[SevenNet-l3i5 (machine-learned potential)] SiO2 (#70): average volume per atom = 14.0 Å³/atom [measured: SiO2 (P3221): volume 12.58 Å³/atom (298 K, diffraction)]
[PET-MAD-S 1.6 (machine-learned potential)] ordered Hf0.25Zr0.25Ti0.5O2 (#35), uniaxial strain ∥ [100]: -1%: average volume per atom = 11.5 Å³/atom
[DFT-PBEsol] TaNb2C3 (#155), uniaxial strain ∥ [0001]: -1.5%: average volume per atom = 11.2 Å³/atom
[DFT (r2SCAN)] ordered W0.6Mo0.4Si2 (#12): average volume per atom = 13.4 Å³/atom
[DFT-PBE] MnCo7 (#123), under biaxial strain of -1% in the (110) plane: average volume per atom = 11.1 Å³/atom
[DFT-PBE] Ta2V2C3Si (R3m): average volume per atom = 11.5 Å³/atom
[PBE+D3(BJ)] vacancy-ordered double perovskite Cs2SnI6: average volume per atom = 43.7 Å³/atom [measured: volume 43.67 Å³/atom (293 K, diffraction)]
[MACE-MPA-0 (machine-learned potential)] CaZnHf2O6 (#123): average volume per atom = 13.6 Å³/atom
[PET-OMAD-S+D3(BJ) (machine-learned potential)] ordered InAs0.5Sb0.5 (#115): average volume per atom = 30.3 Å³/atom
[DFT-PBE] ordered Sn0.25Si0.25Ge0.5 (#8), uniaxial strain ∥ [100]: +1%: average volume per atom = 26.1 Å³/atom
[PET-MAD-S 1.6 (machine-learned potential)] Ge5Si9 (#160), uniaxial strain ∥ [0001]: -1.5%: average volume per atom = 20.8 Å³/atom
[Stillinger-Weber (force field)] ordered CdS0.25Se0.25Te0.5 (#160), under biaxial strain of +1.5% in the (0001) plane: average volume per atom = 30.5 Å³/atom